Task: estimate the r2SCAN+rVV10 result for KZnAs [P4/nmm, no. 129].
Answer: cell volume per atom 23.6 A^3/atom
When KZnAs (P63/mmc) is measured, the volume is 26.43 Å³/atom (diffraction).

Q: What does r2SCANh give for SrZn<sub>15</sub>Ge<sub>16</sub>As<sub>8</sub>P<sub>24</sub> [P1, no. 1] (no spin)?
A: The cell volume per atom is 20.8 A^3/atom.